Simulation summary

We ran r2SCAN meta-GGA on Cm [Fm-3m] and found that its average volume per atom is 31.2 Å3/atom. We ran r2SCAN+rVV10 on AgC3N2H6S [P-1] and found that its average volume per atom is 10.6 Å3/atom. When AgC3N2H6S (P-1) is measured, the volume is 11.31 Å³/atom (293 K, diffraction). We ran r2SCAN meta-GGA on the Ca-Pd-Ga compound Ca5Pd2Ga [I4/mcm] and found that its average volume per atom is 27.1 Å3/atom. We ran r2SCAN meta-GGA on marcasite iron ditelluride [Pnnm] and found that its average volume per atom is 21.2 Å3/atom. Experiment gives it a volume of 21.44 Å³/atom (diffraction). We ran r2SCAN meta-GGA on tantalum aluminum germanide (TaAlGe) [Fdd2] and found that its average volume per atom is 16.0 Å3/atom. When C11H11IN4O [P-1] is calculated with r2SCAN+rVV10, the average volume per atom is 10.4 Å3/atom. When the La-Zn-In compound La2ZnIn [Fm-3m] is calculated with r2SCAN meta-GGA, the average volume per atom is 29.2 Å3/atom. When the Y-Ir-Ga compound Y3IrGa3 [C2/m] is calculated with r2SCAN meta-GGA, the average volume per atom is 21.9 Å3/atom. We ran r2SCAN meta-GGA on ordered Sc7Zr0.5Ti0.5 [Amm2] and found that its average volume per atom is 24.3 Å3/atom. We ran r2SCAN meta-GGA on lithium neptunium sulfide (LiNpS2) [I41/amd] and found that its average volume per atom is 22.2 Å3/atom. When AgCu2GaTe4 [I-42m] is calculated with r2SCAN+rVV10, the average volume per atom is 27.1 Å3/atom. When calcium lanthanum aluminum oxide (Ca2LaAlO) [P4/mmm] is calculated with r2SCAN meta-GGA, the average volume per atom is 23.6 Å3/atom.